Computed values

According to DFT-PBEsol, Ir$_{2}$PtNi (#47) (remark: without LO-TO splitting) has a highest Γ-point phonon frequency of 223 cm^-1.
According to DFT (r2SCAN), GaAl$_{2}$B$_{2}$As$_{5}$ (#44) (remark: without LO-TO splitting) has a highest Γ-point phonon frequency of 614 cm^-1.
At the hybrid DFT (HSE06) level, CoPSe (cobalt phosphoselenide) (#198) (on the lattice of RhPSe) (remark: without LO-TO splitting) shows a highest Γ-point phonon frequency of 389 cm^-1.
According to hybrid DFT (HSE06), SiC (carborundum) (#156) (remark: without LO-TO splitting) has a highest Γ-point phonon frequency of 958 cm^-1. Experimentally, SiC (3C (zinc blende), F-43m) has a highest zone-centre phonon of 797.5 cm⁻¹ (292 K, FTIR reflectance).
At the hybrid DFT (HSE06) level, V$_{2}$Co$_{3}$ (#71) (at 12 GPa) (remark: doubtful: it relaxed to a cell whose proportions differ from the given one's by over 8%; without LO-TO splitting) shows a highest Γ-point phonon frequency of 349 cm^-1.
According to rev-vdW-DF2, TiSnSe$_{4}$ (#164) (remark: without LO-TO splitting) has a highest Γ-point phonon frequency of 259 cm^-1.
At the hybrid DFT (HSE06) level, BaK2O4Pt (I-4m2) (remark: without LO-TO splitting) shows a highest Γ-point phonon frequency of 737 cm^-1.
At the PET-OMAD-S (machine-learned potential) level, PbSnSe$_{2}$ (#123) (+0.8% biaxial strain in the (001) plane) (remark: without LO-TO splitting) shows a highest Γ-point phonon frequency of 93 cm^-1.
According to HSE06+D3(BJ), Sr2SnI6 (C2/m) (+1.5% biaxial strain in the (001) plane) (remark: without LO-TO splitting) has a highest Γ-point phonon frequency of 148 cm^-1.
At the PET-MAD-S 1.6 (machine-learned potential) level, In$_{2}$HfBr$_{6}$ (#12) (remark: without LO-TO splitting) shows a highest Γ-point phonon frequency of 206 cm^-1.
According to DFT (r2SCAN), Al2NP (R3m) (remark: without LO-TO splitting) has a highest Γ-point phonon frequency of 733 cm^-1.
At the Stillinger-Weber (force field) level, CdZn3S3Se (P3m1) (remark: without LO-TO splitting) shows a highest Γ-point phonon frequency of 453 cm^-1.
According to DFT (r2SCAN), InAl$_{3}$AsSb$_{3}$ (#160) (remark: without LO-TO splitting) has a highest Γ-point phonon frequency of 352 cm^-1.
According to DFT-PBEsol, CaPt$_{2}$B$_{2}$C (#139) (remark: without LO-TO splitting) has a highest Γ-point phonon frequency of 1363 cm^-1.
At the DFT (r2SCAN) level, InTaO$_{4}$ (indium orthotantalate) (#30) (remark: without LO-TO splitting) shows a highest Γ-point phonon frequency of 850 cm^-1. In experiments on InTaO4 (P2/c), the highest zone-centre phonon is 829 cm⁻¹ (powder, Raman scattering).
At the PET-OMAD-S (machine-learned potential) level, Ti$_{3}$LiAl$_{2}$ (#65) (remark: without LO-TO splitting) shows a highest Γ-point phonon frequency of 423 cm^-1.
At the PET-OMat-S (machine-learned potential) level, In$_{4}$GaPAs$_{4}$ (#44) (remark: without LO-TO splitting) shows a highest Γ-point phonon frequency of 298 cm^-1.
According to MACE-MPA-0 (machine-learned potential), VW$_{3}$ (#123) (remark: without LO-TO splitting) has a highest Γ-point phonon frequency of 268 cm^-1.
At the MACE-MPA-0 (machine-learned potential) level, Cd$_{3}$Zn$_{3}$S$_{4}$Se$_{2}$ (#156) (remark: without LO-TO splitting) shows a highest Γ-point phonon frequency of 300 cm^-1.
At the DFT-PBEsol level, Rb2TlI3 (Immm) (+1.5% biaxial strain in the (001) plane, other dimensions held) (remark: without LO-TO splitting) shows a highest Γ-point phonon frequency of 80 cm^-1.
According to DFT (r2SCAN), MgNb2Ti (P4/mmm) (remark: without LO-TO splitting) has a highest Γ-point phonon frequency of 242 cm^-1.
At the PET-OMat-S (machine-learned potential) level, Sr2Ag3In (Cm) (remark: without LO-TO splitting) shows a highest Γ-point phonon frequency of 133 cm^-1.
According to HISS, Nb2CrMn (Fm-3m) (-1% uniaxial strain along [001]) (remark: without LO-TO splitting) has a highest Γ-point phonon frequency of 303 cm^-1.
At the DFT (r2SCAN) level, BiSbV$_{2}$O$_{8}$ (#3) (remark: without LO-TO splitting) shows a highest Γ-point phonon frequency of 902 cm^-1.